First-principles data

With MS2, we obtain for Cd4P2I3 in Pbca a cell volume per atom of 29.0 Å³/atom. As measured, it has a volume of 28.83 Å³/atom (diffraction).

With PBE, we obtain for Ta3N5 in Cmcm a cell volume per atom of 13.0 Å³/atom. In experiments on Ta3N5 (Cmcm), the volume is 12.73 Å³/atom (diffraction).

With BLYP, we obtain for Er2CdS4 in Fd-3m a cell volume per atom of 26.4 Å³/atom. In experiments on it, the volume is 24.42 Å³/atom (diffraction).

With MS2, we obtain for B4C in Cm a cell volume per atom of 7.2 Å³/atom.

With r2SCAN, we obtain for ureyite (NaCrSi2O6) a cell volume per atom of 10.5 Å³/atom. Experimentally, it has a volume of 10.46 Å³/atom (diffraction).

With PBE, we obtain for bcc Fe in Im-3m a cell volume per atom of 11.3 Å³/atom. Experiment gives Fe (Im-3m) a volume of 11.78 Å³/atom (298 K, diffraction).

With revTPSS, we obtain for ZnSeO3 in Pbca a cell volume per atom of 13.8 Å³/atom. Experiment gives it a volume of 13.40 Å³/atom (diffraction).

With vdW-DF2, we obtain for chalcopyrite CdGeAs2 in I-42d a cell volume per atom of 28.9 Å³/atom.

Calculations on CsGdZnTe3 in Cmcm with r2SCAN yield a cell volume per atom of 37.4 Å³/atom. In experiments on it, the volume is 35.98 Å³/atom (153 K, diffraction).

With PBEsol, we obtain for AgAsSe2 in R-3m a cell volume per atom of 20.6 Å³/atom. As measured, it has a volume of 22.54 Å³/atom (diffraction).

Calculations on Na2B8O13 in P21/c with PET-MAD (a learned potential that was trained on r²SCAN), at its own relaxed structure and not DFT's yield a cell volume per atom of 10.4 Å³/atom. When Na2B8O13 (P21/c) is measured, the volume is 10.60 Å³/atom (diffraction).

Calculations on wulfenite (PbMoO4) in I41/a with PBEsol yield a cell volume per atom of 14.7 Å³/atom. In the lab, PbMoO4 (I41/a) shows a volume of 14.90 Å³/atom (diffraction).

With vdW-DF-cx, we obtain for In2BP3O12 in P63/m a cell volume per atom of 12.6 Å³/atom. Experimentally, In2BP3O12 (P63/m) has a volume of 12.42 Å³/atom (293 K, diffraction).

Calculations on TiS3 in P21/m with r²SCAN0 yield a cell volume per atom of 19.1 Å³/atom. Experimentally, it has a volume of 18.12 Å³/atom (293 K, diffraction).

Calculations on CaO with PBE+D3 yield a cell volume per atom of 13.7 Å³/atom. Measurements on it find a volume of 13.97 Å³/atom (293 K, diffraction).

Calculations on TbB4 in P4/mbm with rVV10 yield a cell volume per atom of 10.3 Å³/atom. Experimentally, it has a volume of 10.22 Å³/atom (diffraction).

Calculations on gamma-Ni31Si12 with r2SCAN yield a cell volume per atom of 10.7 Å³/atom. Experimentally, Ni31Si12 (P321) has a volume of 11.01 Å³/atom (diffraction).

With LDA, we obtain for Sr-åkermanite (Sr2MgSi2O7) in P-421m a cell volume per atom of 13.2 Å³/atom. Measurements on it find a volume of 13.81 Å³/atom (293 K, diffraction).

With LAK, we obtain for spinel FeCr2S4 a cell volume per atom of 18.6 Å³/atom. Experimentally, it has a volume of 17.83 Å³/atom (diffraction).

With RPBE, we obtain for RbSn2Br5 in I4/mcm a cell volume per atom of 41.5 Å³/atom.

With PBE0, we obtain for 211 MAX phase Nb2AlC a cell volume per atom of 14.5 Å³/atom.

With r²SCAN+D4, we obtain for dioptase (CuSiO3·H2O) a cell volume per atom of 9.8 Å³/atom. When it is measured, the volume is 9.34 Å³/atom (diffraction).

With PBE0, we obtain for antifluorite Rb2O a cell volume per atom of 25.8 Å³/atom. As measured, it has a volume of 25.52 Å³/atom (diffraction).

With RPBE, we obtain for monoclinic CuF2 in P21/c a cell volume per atom of 14.2 Å³/atom. Measurements on CuF2 (P21/c) find a volume of 11.57 Å³/atom (diffraction).